## orthorhombic tin(II) selenide [Pnma], 2D slab, 1-layer-thick film
RPBE+SOC results
calculated smallest direct gap: 0.982 eV
measured: bulk SnSe (orthorhombic (GeS-type, Pnma)): smallest direct gap 1.07 eV (single crystal, 20 K, photoreflectance)

## pyrite-type copper ditelluride
DFT-r2SCAN results
density of states within about 0.4 eV of the Fermi level: 0.607 states/eV per atom

## orthorhombic potassium niobium oxide, biaxially strained by -1% in the (100) plane
HSE06@PBE results
calculated widest gap near the Fermi level: 3.695 eV
calculated gap between filled and empty levels: 3.695 eV

## strontium bromide [Pnma], neutral Sr_{i}, 24-atom host supercell
DFT-PBE results
largest shift of a host atom: 2.467 Å

## TiTaC2 [P4/mmm], Hf substituting for Ti, 1 in 8
DFT-r2SCAN results
lattice constant a: 3.134 Å
lattice constant c: 4.408 Å
mean distance from the doped site to its 6 nearest neighbours: 2.252 Å
change in volume per atom: 1.205 %

## ordered Al0.5Ga0.5H3 [Imma]
DFT-PBE results
bulk modulus: 32 GPa

## Ge2SiN4 [P21/m]
DFT-PBEsol results
lattice constant a: 7.913 Å
lattice constant b: 3.035 Å
lattice constant c: 7.944 Å
density: 4.588 g/cm³
mean distance to the nearest neighbour: 1.784 Å
β of the conventional cell: 119.5 °

## ordered Sn0.5Si0.5C [P6_3mc]
DFT-PBE results
lattice constant a: 3.342 Å
lattice constant c: 11.05 Å
density: 5.311 g/cm³
mean distance to the nearest neighbour: 1.966 Å
shortest distance between two atoms: 1.868 Å

## strontium calcium oxide Sr2CaO3 [P-3m1], neutral V_{Ca}, -2.4% biaxial strain in the (0001) plane (cubic {111}), 24-atom supercell
DFT-PBE results
net spin moment of the cell: 2 μB
largest spin moment on one atom: 0.216 μB

## titanium monosilicide [Cmmm], (100) surface plane, 7.3 Å thin film
DFT-PBE results
density of states within about 0.2 eV of the Fermi level: 0.732 states/eV per atom

## PdNi [Pmmn]
SevenNet-0 (machine-learned potential) results
formation energy: 0.1 eV per atom

## hexagonal rhodium monoboride, (10-10) surface plane, 11.6 Å thin film
DFT-PBE results
remark: doubtful: it includes the strain energy of another functional's geometry
surface energy: 2.3 J/m²